Computed values

Q: What does PBE+rVV10L give for In2NSe (space group #166)?
A: The density of states N(E) averaged over approximately E_F ± 0.2 eV is 0.249 states/eV per atom and the average band velocity magnitude at E_F is 9.352 10⁵ m/s.

Task: estimate the MACE-MPA-0 (machine-learned potential) result for Cd5SnO6 (space group #157).
Answer: bulk modulus B_0 83 GPa

Q: What does PET-MAD-S 1.6 (machine-learned potential) give for Sn3P4 (space group #176)?
A: The lowest ω_opt(Γ) (< 0 if imaginary) is -90.98 1/cm.

Q: What does r2SCAN+D3(BJ) give for wurtzite GaAs (space group #186)?
A: The computed direct gap E_g,dir is 1.081 eV.
Measurements on GaAs (cubic, F-43m) find a band gap of 1.4 eV (298 K).

Q: What does GFN1-xTB (tight binding) give for ordered Si0.5Sn0.5 (space group #44) (+2% uniaxial strain along [100])?
A: The volume is 27.4 A^3/atom.

Q: What does WC give for ordered GaAs0.25Sb0.75 (space group #8) (at 0.5 GPa)?
A: The computed bandgap energy is 0.00 eV.
When GaAs0.25Sb0.75 (alloy, F-43m) at ambient pressure is measured, the band gap is 0.68 eV (polycrystal, 300 K, optical).

Q: What does PBEsol give for In2ZnTe4 (space group #227) (remark: doubtful)?
A: The density of states N(E) averaged over approximately E_F ± 0.4 eV is 0.176 states/eV per atom.

Q: What does PBEsol give for HfCs2I6 (space group #225) (+1% biaxial strain in the (110) plane)?
A: The lowest ω_opt(Γ) (< 0 if imaginary) is 11.76 1/cm, the average high-frequency dielectric constant is 4.418 and the zero-frequency electronic refractive index (directional average) is 2.102.

Q: What does PBEsol give for Ag4Au (space group #68)?
A: The formation enthalpy is 0.21 eV atom⁻¹.

Task: estimate the r2SCAN result for ordered Ge2.5Si0.5N4 (space group #82).
Answer: average electron effective mass 0.26 mₑ

Q: What does SevenNet-l3i5 (machine-learned potential) give for BiIn2Se4 (space group #126)?
A: The G_VRH is 9.79 GPa, the Young's modulus E in the Hill approximation is 24.32 GPa, the elastic constant C11 is 29.09 GPa, the elastic constant C12 is 2.61 GPa, the elastic constant C13 is 8.13 GPa and the elastic constant C33 is 54.54 GPa.

Q: What does GW (G0W0 from PBE) give for cubic TiSrO3 (space group #221) (-3% biaxial strain in the (111) plane)?
A: The computed direct gap E_g,dir is 3.537 eV.
When unstrained TiSrO3 (Pm-3m) is measured, the smallest direct gap is 3.74 eV (photoelectrolysis quantum efficiency).

Task: estimate the PBE+D3(BJ) result for MoW3S6Te2 (space group #6).
Answer: formation enthalpy -0.72 eV atom⁻¹

Q: What does PBE give for RuPbO3 (space group #221) (at 10 GPa)?
A: The net magnetic moment μ is 0.27 Bohr magnetons per atom.

Task: estimate the r2SCAN result for SnMgO3 (space group #155).
Answer: mass per unit volume 5.640 g/cm³, ⟨d_NN⟩ 2.041 Å, a-axis lattice constant 5.240 Å, unit-cell parameter c 14.19 Å and mean Mg-site bond distance (CN = 6) 2.116 Å

Task: estimate the r2SCAN result for Si2CGe (space group #122) (+2% biaxial strain in the (001) plane) (remark: without LO-TO splitting).
Answer: highest-frequency Γ mode without LO–TO splitting 684 1/cm

Task: estimate the PET-OMAD-S (machine-learned potential) result for Mg4SSeTe2 (space group #139).
Answer: volume 22.4 A^3/atom

Q: What does PET-MAD-S 1.6+D3(BJ) (machine-learned potential) give for wurtzite GaN (space group #186)?
A: The volume is 11.3 A^3/atom.
In the lab, it shows a volume of 11.52 Å³/atom (diffraction).

Task: estimate the optB88-vdW result for AlB2-type NbB2 (space group P6/mmm) (-1.2% biaxial strain in the (0001) plane) (remark: without LO-TO splitting).
Answer: highest-frequency Γ mode without LO–TO splitting 794 1/cm

Task: estimate the rVV10 result for HgGe2Br6 (space group #164).
Answer: volume 30.1 A^3/atom

Task: estimate the PBE+U result for FeTl3Na3O4 (space group #186).
Answer: formation enthalpy -1.15 eV atom⁻¹

Q: What does r2SCAN give for ZnCd2MgO4 (space group #47)?
A: The volume is 11.7 A^3/atom.

Q: What does PBEsol give for MgZn4O5 (space group P3m1) (+1% biaxial strain in the (0001) plane)?
A: The energy difference ΔE with respect to the unstrained lattice is 1.410 meV/atom and the mean in-plane stress σ_∥ (positive = tensile) is 2.060 GPa.

Task: estimate the LDA result for MgCdSSe (space group #156).
Answer: average electron effective mass 0.15 mₑ